Computed values

ZrRuCoP2 in I-4m2 by PBEsol -> compression modulus 225 GPa
β-gallium(II) sulfide, +2.4% shear strain between [1-100] and [0001] by rVV10 (remark: without LO-TO splitting) -> highest optical phonon frequency at Γ 343 1/cm [measured: unstrained GaS (layered hexagonal, P63/mmc): highest zone-centre phonon 359 cm⁻¹ (Raman spectroscopy)]
GaAl3N3Bi in #156 by LDA (remark: without LO-TO splitting) -> highest optical phonon frequency at Γ 761 1/cm
Sn3Ge8Si in #156 by r2SCAN -> volume per atom 25.5 Å³/atom
Zn2STe in #115, -0.8% uniaxial strain along [001] by Stillinger-Weber (force field) -> volume per atom 24.2 Å³/atom
Nb3Ti4Mo in P4/mmm by PBEsol -> electronic density of states near the Fermi level (within about 0.2 eV) 1.828 states/eV per atom
Sc5In3N8 in R-3m by PBEsol -> static dielectric constant ε0 44.4
Li2In in #139, on the lattice of Mg2In by AM05 -> electronic density of states near the Fermi level (within about 0.2 eV) 0.354 states/eV per atom
HfZrCO in #123 by r2SCAN -> elastic tensor component C13 95.73 GPa, elastic tensor component C33 568.1 GPa, elastic tensor component C44 107.2 GPa, νH 0.263, longitudinal wave speed cL in a polycrystal 6.454 km s⁻¹, transverse elastic wave velocity in the polycrystal 3.659 km s⁻¹
aluminum nitride in #160, +1.6% uniaxial strain along [0001] by PET-OMat-S (machine-learned potential) -> mean κ_lat (T = 300 K) 182.4 W/(m K), phonon thermal conductivity perpendicular to the c-axis at 300 K 205.7 W/(m K), orientation-averaged phonon thermal conductivity at 300 K for isotopically pure material 182.6 W/(m K) [measured: unstrained AlN (P63mc): thermal conductivity 180 W/(m K) (ceramic, sintered); unstrained AlN (wurtzite, P63mc): thermal conductivity 2.85 W/(cm K) (300 K, highest measured value)]
Al3Ga2Sb2As3 in #8, +0.5% biaxial strain in the (001) plane by HSE06 -> calculated minimum direct band gap 1.691 eV, strain energy 0.491 meV per atom, direction-averaged in-plane stress σip (positive for tension) 0.620 GPa
Ni2VPO7 in #8 by PBEsol -> compression modulus 140 GPa
Ga2Al3 in #166 by PBEsol -> 300 K lattice-scattering resistivity in the basal plane 5.559 μΩ·cm, phonon-induced electrical resistivity in the c direction at 300 K 4.605 μΩ·cm, electron-phonon coupling constant λ 0.716, mean free path le of conduction electrons at 300 K 10.88 nm
BaIrNiCu in #160, +1.6% biaxial strain in the (0001) plane by r²SCAN+rVV10 -> electronic density of states near the Fermi level (within about 0.2 eV) 0.558 states/eV per atom, average electron speed at the Fermi level 2.887 10⁵ m/s, strain energy 9.782 meV per atom, direction-averaged in-plane stress σip (positive for tension) 4.612 GPa
CaAgF4 in #140 by PBEsol -> elastic tensor component C33 141.8 GPa, elastic tensor component C44 30.47 GPa, νH 0.332, longitudinal wave speed cL in a polycrystal 5.062 km s⁻¹, transverse elastic wave velocity in the polycrystal 2.538 km s⁻¹, θD from the mean sound velocity 354.8 K
rubidium tantalate in #148, on the lattice of KTaO3 by DD-RSH-CAM -> calculated minimum direct band gap 7.967 eV
MoZn2Ga in P4/mmm by r2SCAN (remark: without LO-TO splitting) -> highest optical phonon frequency at Γ 247 1/cm
NiIr7 in #225 by MS0 -> electronic density of states near the Fermi level (within about 0.2 eV) 0.824 states/eV per atom, DOS spin polarization near EF -4.14 %, maximum atom-resolved spin moment 1.173 Bohr magnetons
NiSnTe2 in #166 by r2SCAN -> ρ0λ within the basal plane 9.790 10⁻¹⁶ Ω m², product of resistivity and electron mean free path along the c direction 8.154 10⁻¹⁶ Ω m²
Ga3Sb3Te4Se2 in #2 by r2SCAN -> calculated band gap Eg 0.00 eV
KLaTi2O6 in #12, -2% uniaxial strain along [010] by PBEsol -> volume per atom 16.4 Å³/atom
CaMg2Sb2 in #164, +1% uniaxial strain along [11-20] by r2SCAN -> strain energy 0.634 meV per atom, uniaxial tensile stress (negative in compression) 0.727 GPa
KNaCu2Te2 in P-3m1 by r²SCANh -> calculated minimum direct band gap 1.719 eV
NaCl-type barium oxide, +2.4% uniaxial strain along [001], other dimensions held by DSH -> calculated minimum direct band gap 4.639 eV [measured: unstrained BaO (NaCl type, Fm-3m): smallest direct gap 3.98 eV (single crystal, 2 K, direct gap at X point)]